Simulation summary

HSE06 predicts that Ba3La2Ti2Nb2O15 (P-3m1) has a calculated lowest direct bandgap of 4.05 eV and a calculated band gap with SOC of 4.02 eV.
r2SCAN gives Zn15Ag2Na2 (R-3m, #166) a bulk modulus B0 of 74 GPa.
G0W0@r²SCAN predicts that AlZn2AgTe4 (I-42m, #121) has a calculated Eg (G0W0) of 2.31 eV.
r2SCAN predicts that ZnRh4Sc3(10-11) surface (R-3m, #166) has a surface energy γ of 2.01 J m-2.
r2SCAN gives Au4Ag5 (I4/mmm, #139) a modulus of rigidity of 28 GPa and a Young's modulus E of 77 GPa.
RPBE predicts that the (0001) surface of W6Fe7 (R-3m) (remark: on the W side of (0001), next to W) has a ΔE‡(H2O* dissociation, RPBE) of 0.45 eV and a H2O dissociation TS energy (RPBE) of -0.21 eV.
r²SCAN+rVV10 gives CuTi2 (I4/mmm, #139) a magnetic moment per atom of 0.00 μ_B/atom.
r2SCAN predicts that the (10-10) surface of Y6MnBi2 (P-62m) has a WF of 3.29 eV.
r2SCAN gives Lu7Y8WO32(10-1) surface (P1, #1) (remark: may be polar) a surface energy γ of 0.97 J m-2.
rev-vdW-DF2 predicts that BiGeTe3 (R-3) has a ρ of 6.56 g/cm3 and an E_compound − E_competing phases of 10 meV per atom.
an optimally tuned hybrid (PBE-based) gives thortveitite-type dicalcium diarsenate a tuned short-range exact-exchange admixture of 31.7 % and a spread Ω of the Wannier function used in the optimal tuning of 1.57 Å².
r²SCAN+U gives Sn2Fe3Ni3Li4O16 (Cm, #8) a ρ of 5.08 g/cm3 and an E_compound − E_competing phases of 50 meV per atom.
r²SCAN+rVV10 gives the (110) surface of antiperovskite Sc3InN (Pm-3m) a WF of 2.89 eV.
r2SCAN gives Ta3C2 (R-3m, #166) a bulk modulus B0 of 292 GPa.
HSE06 gives HoVO4 (holmium vanadate) (I41/a, #88) (remark: 4f levels left out) a calculated lowest direct bandgap of 4.31 eV. In the lab, HoVO4 (I41/amd) shows a band gap of 3.79 eV (optical absorption).
r2SCAN predicts that TlBSe3(110) surface (Cc, #9) has a surface energy γ of 0.12 J m-2.